DFT results

| formula | space group | case | functional | remark | result | experiment |
|---|---|---|---|---|---|---|
| GaAl2BAs4 | P3m1, trigonal | - | PBEsol | doubtful: the gap is so narrow that the bands may be inverted | effective mass of electrons 0.10 m_e | - |
| CaLaPd2As2 | P-3m1, trigonal | +1.2% uniaxial strain along [11-20] | LDA | - | mean density of states in a window of roughly ±0.2 eV centred on EF 0.331 states/eV per atom | - |
| NbZn2 | P6/mmm, hexagonal | - | r²SCAN | - | (ρλ)_ab 55.17 10⁻¹⁶ Ω m²; c-axis resistivity scaling figure of merit (ρ0λ) 9.449 10⁻¹⁶ Ω m² | - |
| Al | Cmcm, orthorhombic | - | rev-vdW-DF2 | - | cell volume per atom 17.8 Å³/atom | Al (Fm-3m): volume = 16.41 Å³/atom (diffraction) |
| Ba2SrWO6 | Fm-3m, cubic | - | r²SCAN | - | density 6.680 g/cc; mean nearest-neighbor separation 2.194 Å; a 8.611 Å; average of the 6 shortest interatomic distances from the W site 1.921 Å | - |
| MgHg2Zn2S5 | R3m, rhombohedral | - | PBEsol | doubtful | mean electronic dielectric constant ε∞ 7.163; lattice thermal conductivity (κxx + κyy + κzz)/3 at 300 K 2.377 W m-1 K-1; phonon thermal conductivity κph in the plane normal to c at 300 K 3.184 W m-1 K-1; isotopically pure lattice thermal conductivity κ_pure at 300 K, averaged over x, y and z 2.432 W m-1 K-1; n_avg (long-wavelength limit, mean over directions) 2.676 | - |
| LuScCu2O2Te2 | P4mm, tetragonal | - | HSE06 | - | ΔEf -1.90 eV atom⁻¹ | - |
| S | C2221, orthorhombic | +0.75% biaxial strain in the (001) plane | rev-vdW-DF2 | - | strain energy per atom -0.067 meV atom⁻¹; direction-averaged in-plane stress σip (positive for tension) 0.186 GPa | - |